First-principles data

crystal, symmetry, case, method, remark, result, expt.
Al4TeSeS2, R3m, -, PBE+D3(BJ), -, mean electron effective mass 0.44 electron masses, -
potassium aluminum telluride KAlTe2, P3m1, -, SevenNet-0 (machine-learned potential), -, volume 39.7 Å³ per atom, -
BaSrTi2O6, Fm-3m, -1% uniaxial strain along [110], PBE, -, volume 12.6 Å³ per atom, -
SnGeN2, I-42d, 4 GPa, r2SCAN, -, change in volume -3.509 %, -
SnC (tin carbide), F-43m, lattice parameters set to TiC values, PET-OMat-S (machine-learned potential), -, shear modulus (Hill average) 93.64 GPa; Young's modulus (Hill average) 254.1 GPa; elastic constant C11 368.1 GPa; elastic constant C12 259.9 GPa; elastic constant C44 135.3 GPa; Poisson's ratio (Hill average) 0.357, -
cesium silver fluoride CsAgF2, P4/mmm, -, PBEsol, -, volume 20.7 Å³ per atom, -
WMoS4, -, "sheet, +1% uniaxial strain in its plane, at right angles to a shortest lattice vector", PET-OMat-S (machine-learned potential), without LO-TO splitting, highest zone-center phonon frequency 446 cm⁻¹, -
SnSi4C5, P3m1, +0.5% biaxial strain parallel to (11-20), B3LYP, -, calculated smallest direct gap 3.800 eV, -
cadmium mercury zinc sulfide CdHgZn2S4, P3m1, -, PBE+D3(BJ), -, mean electron effective mass 0.11 electron masses, -
R8 tin, -, 2.5 GPa, PBE, -, calculated band gap 0.00 eV, Sn (Fd-3m) at ambient pressure: band gap = 0 eV (at an unstated temperature)
SnGe5Se6, Pm, -, PBEsol, -, shortest distance from Se to its first shell of neighbours 2.634 Å; longest distance from Se to its first shell of neighbours 3.069 Å, -
TiMoCN, Cm, -1.2% biaxial strain parallel to (001), SevenNet-0 (machine-learned potential), -, volume 10.8 Å³ per atom, -